DFT results

Compound, Symmetry, Case, observed, Functional, Calculated minimum direct band gap [eV]
aluminum gallium oxide AlGa₃O₆, "Cm, No. 8", biaxially strained by +0.75% in the (001) plane, "Al0.5Ga1.5O3 (alloy, monoclinic beta, C2/m): band gap 5.15 eV (film, XPS energy loss onset)", optB88-vdW, 2.647
sodium aluminum hydride NaAlH₄, "P4₂/nmc, No. 137", -, -, HSE06@PBE, 5.095
cubic BAs, "F4̄3m, No. 216", biaxially strained by -2.4% in the (001) plane, "unstrained BAs (F-43m): smallest direct gap 4.12 eV (298 K, ellipsometry)", DFT-PBE, 3.123
HfTiZr2O8, P-1, -1.5% biaxial strain in the (001) plane, -, hybrid DFT (HSE06), 4.074
ScInN2, I41/amd, -, -, DFT (LDA), 1.932
Ba3MgP2O, P4/mmm, on the lattice of Ba3CdP2O, -, DFT (r2SCAN), 0.987
In3GaSe3S, P3m1, +0.5% biaxial strain in the (0001) plane, -, PBE0@PBE, 1.607
monoclinic Na₂CO₃, -, +3% uniaxial strain parallel to [001], -, HSE06@PBE, 5.816
GeSi₂O₆, "C222, No. 21", under 3 GPa pressure, -, HSE06@PBE, 6.731
HfZrSe4, P4/nbm, -, -, HSE06@PBE, 1.262
Sn₃Ge₂SiN₈, "Pm, No. 6", biaxially strained by -1% in the (001) plane, -, PBE0@PBE, 3.102
AlB₅N₆, "R32, No. 155", biaxially strained by -1% in the (0001) plane, -, DFT (LDA), 3.737
magnesium cadmium zinc oxide MgCdZn₂O₄, "Pm, No. 6", biaxially strained by +3% in the (100) plane, -, HSE06@PBE, 2.339
magnesium zinc oxide MgZnO₂, "R3̄m, No. 166", -, "MgZnO2 (alloy, P63mc): band gap 4.5 eV (film)", GW (G0W0 from PBEsol), 4.962
Ga3LuO6, R3, -, -, PBE0@PBE, 5.250
indium gallium sulfide InGaS₂, "P6₃mc, No. 186", -, -, PBE+D3(BJ), 0.972